DFT results

PdCoOSe (R3m, rhombohedral) / PET-MAD-S 1.6 (machine-learned potential) / mean atomic volume: 13.8 Å^3/atom
ordered Si0.1Ge0.9 (R3m, rhombohedral) / HSE06 hybrid DFT (remark: doubtful: the step to a band edge, which was taken from another method's bands, may not hold here) / computed band gap E_g: 0.84 eV
PdNi3Ge2Si2 (Pm) / DFT (PBE) / density of electronic states g(E) within roughly 0.2 eV on either side of the Fermi level: 0.296 states/eV per atom
CuAu-ordered In0.5Ga0.5Sb (P-4m2, tetragonal) / DFT (PBEsol) / unit cell dimension a: 4.451 Å / lattice constant c: 6.329 Å / density: 5.670 g/cm3 / avg. NN distance r_NN: 2.702 Å
TiWO5 (Amm2, orthorhombic), +1.5% biaxial strain in the (010) plane / MACE-MPA-0 (machine-learned potential) / strain energy E_s: 7.404 meV/atom / ⟨σ_∥⟩ (tension positive): 5.696 GPa
WTiCN (P2/m, monoclinic) / r2SCAN meta-GGA / enthalpy of formation: -0.76 eV/atom
ordered ZnS0.5Se0.5 (P3m1, trigonal), -1.5% biaxial strain in the (0001) plane / Stillinger-Weber (force field) / mean atomic volume: 21.0 Å^3/atom
LuGaAl2O6 (R3, rhombohedral), +2.4% biaxial strain in the (10-10) plane, other dimensions held / PBE+D3 (remark: doubtful) / hole eff. mass (directional harmonic avg.): 2.946 m_e
ordered Ge0.5Si0.5O2 (Pmn21, orthorhombic), +4.5% shear strain between [001] and [100] / PBE+D3 / electron effective mass: 0.36 m_e
SnGeSi2O8 (C2/m, monoclinic) / SevenNet-0 (machine-learned potential) / enthalpy of formation: -2.07 eV/atom
Hf9Re4Co (P63/mmc, hexagonal) / DFT (PBE) / mean atomic volume: 19.2 Å^3/atom
ordered Si0.5Ge0.5 (Pmma, orthorhombic) / GW (G0W0@PBEsol) / computed band gap E_g: 0.82 eV; vs experimental value: Si0.5Ge0.5 (alloy, amorphous): optical gap = 1.43 eV (film, hydrogenated a-Si,Ge:H, about 50 at.% Ge, magnetron sputtered, Tauc plot)
Cs2Se3 (Cmc21, orthorhombic) / DFT (PBE) / computed smallest valence-to-conduction band gap at the same k-point: 0.885 eV
Zr2Nb3C2N3 (Cm, monoclinic), +4.5% uniaxial strain along [100] / DFT (PBE) / density of states at the Fermi level: 0.391 states/eV per atom
hcp Zn (P63/mmc, hexagonal), -2% uniaxial strain along [0001] / PBE+D3(BJ) / density of electronic states g(E) within roughly 0.2 eV on either side of the Fermi level: 0.187 states/eV per atom / mean carrier speed at the Fermi energy: 14.23 10⁵ m/s / stress along the uniaxial loading direction (positive for tension): -2.150 GPa
monoclinic Cu2SnS3 / DFT (PBEsol) / mean atomic volume: 19.6 Å^3/atom; vs experimental value: volume = 20.06 Å³/atom (293 K, diffraction)